Computed values

Q: What does GGA-PBE give for the delta′-Al3Li (111) surface (Pm-3m, #221) (4.6 Å film) (remark: doubtful: it includes the strain energy of another functional's geometry)?
A: The surface formation energy is 0.72 J/m².

Q: What does r2SCAN+rVV10 give for a neutral tellurium monovacancy (next to 3 Bi and 3 Ge) in rhombohedral GeBi2Te4 (R3m, #160) (28-atom cell)?
A: The calculated maximum gap around the Fermi energy is 0.273 eV and the calculated HOMO-LUMO gap is 0.273 eV.
As measured, undoped GeBi2Te4 (trigonal, R-3m) has a band gap of 0.19 eV.

Q: What does GGA-PBEsol give for a tin atom occupying an indium lattice site in rhombohedral InAlO3 (R3c, #161) (1 in 8)?
A: The lattice constant a is 5.158 Å, the lattice parameter c is 13.33 Å, the mean distance between the dopant and its 6 nearest neighbours is 2.189 Å and the volume change per atom is 0.670 %.

Task: estimate the GGA-PBEsol result for rhombohedral ZrHgS3 (R-3c, #167).
Answer: bulk modulus 88 GPa

Q: What does LDA give for BaNbO3 (Pm-3m)?
A: The theoretical density is 6.991 g/cm^3, the mean NN distance is 2.189 Å, the lattice constant a is 4.043 Å and the average bond length from Ba to its 12 closest atoms is 2.859 Å.
As measured, BaNbO3 (Pm-3m) has a = 4.039 Å (diffraction).

Task: estimate the PW91 result for the orthorhombic Ge3Si2C (100) surface (Imm2, #44) (3.6 Å film).
Answer: conduction band minimum below the vacuum level 4.10 eV

Q: What does GGA-PBE give for the β-PbLi (110) surface (Pm-3m, #221) (9.9 Å film) (remark: doubtful: it includes the strain energy of another functional's geometry)?
A: The surface formation energy is 0.44 J/m².

Q: What does GGA-PBEsol give for the orthorhombic MoWGeSi3 (010) surface (Amm2, #38) (9.1 Å film)?
A: The WF is 4.39 eV.

Task: estimate the GGA-PBE result for a two-dimensional crystal of monoclinic WNbTe4 (Cm, #8) (1 layer).
Answer: WF 4.92 eV

Task: estimate the LDA result for a neutral sulfur-on-aluminum antisite defect in rhombohedral AlGaS3 (R3c, #161) (40-atom cell).
Answer: total spin moment per cell 1 μB and largest on-site spin moment 0.329 μB

Q: What does r²SCAN give for the rhombohedral NbTiC2 (10-10) surface (R-3m, #166) (5.4 Å film)?
A: The WF is 4.06 eV.

Task: estimate the HSE06@PBE result for the (10-10) surface of wurtzite GaAs (P63mc) (13.7 Å film).
Answer: conduction band minimum below the vacuum level 3.57 eV
As measured, GaAs (F-43m) has an electron affinity of 4.07 eV (p-type).